Calculated properties

Crystal; Space group; Case; measured; Method; Remark; Result
SnO₂ (tin(IV) oxide); P6₄22; -; SnO2 (rutile, P42/mnm): band gap = 3.62 eV (298 K); HSE06; -; theoretical VBM–CBM gap 3.7 eV
cubic spinel zinc gallium oxide; -; -; a = 8.37 Å (spinel), density = 6.08 g/cm³ (spinel, X-ray density); PBEsol; -; "a-axis lattice constant 8.352 Å; ρ 6.130 g/cm³; average nearest-neighbor distance 1.980 Å; avg. distance from Zn to its 4 NNs 1.973 Å"
MnSe (manganese monoselenide); -; (001)-cut slab, ~8 Å thick, outermost Mn replaced by Ni; -; PBE; -; work function Φ 4.7 eV
HfO₂ (hafnium(IV) oxide); P4₂/nmc; (100) slab, 7.1 Å thick film; -; PBEsol; -; E_surf 1.2 J/m^2
ZrHfN₂; P4/mmm; -; -; PET-OMAD-S (machine-learned potential); -; volume per atom 12 A^3/atom
K₂NaSb; P6₃mc; -; -; PET-OMAD-S (machine-learned potential); -; volume per atom 38 A^3/atom
Mo₆IrPt; Pm-3; Ag_Pt, substituted fraction x = 1/4; -; r²SCAN; -; substitution energy E_sub 2.1 eV
RuIr(001) surface; Pmmn; 19.0 Å thick film; -; revPBE; -; work function Φ 4.6 eV
TlAlPAs(010) surface; Pm; 14.6 Å thick film; -; HSE06+D3(BJ); -; CBM depth below vacuum 4.2 eV
HfSn₂GeO₈; P2/m; -; -; PBEsol; -; "a-axis lattice constant 4.691 Å; unit-cell parameter b 3.140 Å; unit-cell edge length c 9.403 Å; ρ 7.393 g/cm³; average nearest-neighbor distance 1.995 Å; angle β between the conventional lattice vectors a and c 90.47 °"
AlTaO₄ (aluminum orthotantalate); C2/m; -; -; GLLB-SC; -; theoretical Eg^dir 6.978 eV
Sn₃SeS₅; R3; -; -; LDA; doubtful: it includes the strain energy of another functional's geometry; formation energy from the elements -0.5 eV atom⁻¹
Mg4H7F; Amm2; Ag substituting for Mg (site 1 of 3), 1 in 8; -; PET-OMat-S (machine-learned potential); -; substitution energy E_sub 3.2 eV
ThCr2Si2-type BaCo₂As₂; -; Zn_Co, 10% Zn-doped; -; PBE; -; "a-axis lattice constant 4.001 Å; unit-cell edge length c 12.60 Å; ⟨dNN⟩ (dopant site, 4-fold coordination) 2.479 Å; change in average atomic volume 1.570 %"
barite-type barium selenate(100) surface; -; 13.7 Å thick film; -; LAK; -; VBM depth below vacuum 6.1 eV
Zr₂SSe₃; P3m1; Br_Se (site 2 of 3), substituted fraction x = 1/12; -; rev-vdW-DF2; -; "theoretical widest band gap in the vicinity of the Fermi level 0.274 eV; theoretical occupied-unoccupied gap 0.000 eV"
Fe₂CoMn; P4/mmm; -; -; PBEsol; -; "a-axis lattice constant 2.769 Å; unit-cell edge length c 5.645 Å; ρ 8.650 g/cm³; average nearest-neighbor distance 2.412 Å; smallest interatomic separation 2.410 Å"
Zn₂GaAl₃O₈; R-3m; F_O (next to 2 Al, 1 Ga and 1 Zn), substituted fraction x = 1/16; -; SevenNet-0 (machine-learned potential); -; substitution energy E_sub 1.1 eV
hexagonal diamond elemental tin(0001) surface; -; film thickness: 11.4 Å, termination: H; -; PBEsol; -; work function Φ 4.5 eV
diamond-cubic Ge; Fd-3m; (110) surface, 6.1 Å film, hydrogen-capped; -; PBE; -; CBM depth below vacuum 3.6 eV
Hf2S2TeSe; -; sheet; -; r²SCAN; -; CBM depth below vacuum 4.8 eV
Na₄SnS₄ (sodium orthothiostannate); P-42₁c; (001) slab, 10.4 Å thick film; -; PBEsol; -; CBM depth below vacuum 3.8 eV
CrB-type calcium monosilicide; -; -; a = 4.59, b = 10.795, c = 3.91 Å (diffraction, on the paper's own axes); PBEsol; -; "a-axis lattice constant 4.480 Å; unit-cell parameter b 10.65 Å; unit-cell edge length c 3.867 Å"
Ge2Si; P3m1; neutral Ge-on-Si antisite (site 2 of 4), 36-atom cell; -; PBEsol; -; "average outward displacement of the defect's nearest neighbors 0.039 Å; largest atomic shift in the host crystal 0.042 Å"
Zr2Ir; I4/mcm; neutral Zr-on-Ir antisite, 24-atom cell; -; PBEsol; -; DOS near EF (about ±0.4 eV) 1.170 states/eV per atom
tetrataenite (NiFe); -; (101) slab, 10.3 Å thick film; -; EAM (force field); -; E_surf 1.5 J/m^2
TaMoN₂(10-10) surface; P-3m1; 9.9 Å thick film; -; SevenNet-0 (machine-learned potential); -; E_surf 1.1 J/m^2
Li₂Zn₂PAs(11-20) surface; R3m; 8.3 Å thick film; -; PBE; -; CBM depth below vacuum 2.9 eV
Pb₂MoWO₈; I-4; -; PbMo0.5W0.5O4 (alloy, tungstenian wulfenite (chillagite), I41/a): density = 7.5 g/cm³ (single crystal, natural mineral, specific gravity, W:Mo about 1:1); PBEsol; -; "ρ 7.710 g/cm³; average nearest-neighbor distance 1.923 Å; a-axis lattice constant 5.447 Å; unit-cell edge length c 11.94 Å; avg. distance from Mo to its 4 NNs 1.781 Å; avg. distance from W to its 4 NNs 1.800 Å"
MnNiO₂; P4/mmm; -; -; PBE; not the ground state; "a-axis lattice constant 3.079 Å; unit-cell edge length c 4.220 Å; ρ 6.047 g/cm³; average nearest-neighbor distance 2.110 Å; smallest interatomic separation 2.110 Å"
Mg₃Zn₂HgO₆; C2; -; -; revPBE+D3(BJ); doubtful: it includes the strain energy of another functional's geometry; E_mix (ref. MgZnO₂ and MgHgO₂, both P-4m2) 1.419 meV/atom
TiNiGe₂(100) surface; Pmn2₁; 9.8 Å thick film; -; PBE; -; work function Φ 4.3 eV